When YRhGe3 (space group I4mm, No. 107) is calculated with PET-MAD-S 1.6 (machine-learned potential), the enthalpy of formation is -0.65 eV/atom.
When MgRh3In2 (space group P-3m1, No. 164) is calculated with DFT (LDA) (remark: doubtful: it includes the strain energy of another functional's geometry), the enthalpy of formation is -0.53 eV/atom.
We ran DFT (PBEsol) on HfZr2WN4 (space group Pmm2, No. 25) and found that its ΘD (elastic) is 568.0 K.
We ran optB86b-vdW on Si3C (space group C2/m) (-0.75% biaxial strain in the (001) plane) and found that its calculated band gap is 0.00 eV.
We ran HSE06+D3(BJ) on VTe2 (space group P-3m1, No. 164) (under +1.2% shear between [1-100] and [0001]) and found that its calculated band gap is 0.00 eV.
We ran r2SCAN+D3(BJ) on TiPt2S3Se3 (space group Cm, No. 8) (biaxially strained by -2.25% in the (001) plane, cell otherwise fixed) and found that its calculated band gap is 0.55 eV.
When Ba3HfTi2O9 (space group P-3m1, No. 164) is calculated with vdW-DF3-opt2, the hole effective mass mh* harmonically averaged over directions is 1.214 m_0.
When CO2 (space group P42/mnm, No. 136) is calculated with PET-MAD-S 1.6+D3(BJ) (machine-learned potential) (remark: without LO-TO splitting), the highest phonon wavenumber at q = 0 (without LO–TO splitting) is 2273 1/cm. Experimentally, CO2 (alpha-CO2 (cubic), Pa-3) has a highest zone-centre phonon of 2344 cm⁻¹ (film, 65 K, infrared transmission spectroscopy).
When MgAu2SiSe4 (space group Pmn21, No. 31) is calculated with PET-MAD-S 1.6 (machine-learned potential), the enthalpy of formation is -0.51 eV/atom.
We ran DFT (PBEsol) on TaNi2 (space group Cmmm) and found that its average DOS within approximately ±0.4 eV of the Fermi level is 1.136 states/eV per atom and its ω_max(Γ) of the simulation cell is 245.2 1/cm.
When CuZn2BS4 (space group I-4, No. 82) is calculated with DFT (PBEsol), the ε(0) is 9.7.
We ran DFT (r2SCAN) on SrIn2O4 (space group C2, No. 5) and found that its ρ_calc is 5.884 g cm⁻³, its average nearest-neighbor distance is 2.148 Å, its unit-cell parameter a is 9.975 Å, its b is 5.608 Å, its c-axis length is 7.702 Å and its cell angle beta (conventional cell) is 92.77 deg.
When In2Ga3P2As3 (space group R3m) is calculated with PET-OMAD-S (machine-learned potential) (remark: without LO-TO splitting), the highest phonon wavenumber at q = 0 (without LO–TO splitting) is 350 1/cm.
We ran rSCAN on CaYPt2 (space group P4/mmm, No. 123) and found that its average DOS within approximately ±0.2 eV of the Fermi level is 0.414 states/eV per atom and its average vF is 7.220 10⁵ m/s.
When Ti2Cu3Ga (space group P4/mmm) is calculated with hybrid DFT (HSE06), the total magnetic moment per atom is 0.30 Bohr magnetons per atom.
We ran SOGGA on BaCa4Zn (space group P4/mmm, No. 123) and found that its calculated band gap is 0.00 eV.
We ran DFT (PBEsol) on NbSiAs (space group P4/nmm, No. 129) (cell parameters taken from NbSiSb) (remark: without LO-TO splitting) and found that its highest phonon wavenumber at q = 0 (without LO–TO splitting) is 335 1/cm.
We ran DFT (PBEsol) on LaLu3Te4F4 (space group Imm2, No. 44) and found that its isotropic aggregate VS is 2.288 km s⁻¹ and its ΘD (elastic) is 276.8 K.
We ran PET-OMat-S (machine-learned potential) on Sn4CGe3 (space group P-4m2, No. 115) (remark: metallic, and in good metals electrons carry most of the heat; the lattice part leaves out scattering by electrons, so may be too high) and found that its lattice thermal conductivity (κxx + κyy + κzz)/3 at 300 K is 13.39 W/(m K), its κph(300 K) perpendicular to the c axis is 14.53 W/(m K), its lattice thermal conductivity parallel to c (300 K) is 11.12 W/(m K) and its κl,avg (300 K, no isotope scattering) is 14.35 W/(m K).
When ordered Sn0.2Si0.3Ge0.5 (space group R3m, No. 160) (under +0.75% shear between [0001] and [1-100]) is calculated with r2SCANh, the calculated minimum vertical band gap is 0.497 eV, the energy relative to the unstrained structure is 0.197 meV per atom and the shear component of the stress tensor is 0.349 GPa.
We ran DFT (r2SCAN) on ordered Al0.5In0.5P0.25As0.75 (space group C2/m, No. 12) (+1.2% (001) biaxial strain) (remark: without LO-TO splitting) and found that its highest phonon wavenumber at q = 0 (without LO–TO splitting) is 245 1/cm.
We ran WC on ordered Sc0.5Al0.5N (space group R-3m, No. 166) (+2% (0001) biaxial strain) and found that its calculated minimum vertical band gap is 1.618 eV.
When YZnNiGe2 (space group I-4m2) is calculated with PBEsol+DMFT, the maximum PM-phase persistent d-shell moment is 0.037 Bohr magnetons, the max. instantaneous d moment is 0.956 Bohr magnetons and the ratio of the quasiparticle effective mass to the band mass is 1.105.
We ran DFT (LDA) on ordered HgSe0.2Te0.8 (space group I-4m2, No. 119) (remark: doubtful: it includes the strain energy of another functional's geometry) and found that its enthalpy of formation is -0.10 eV/atom.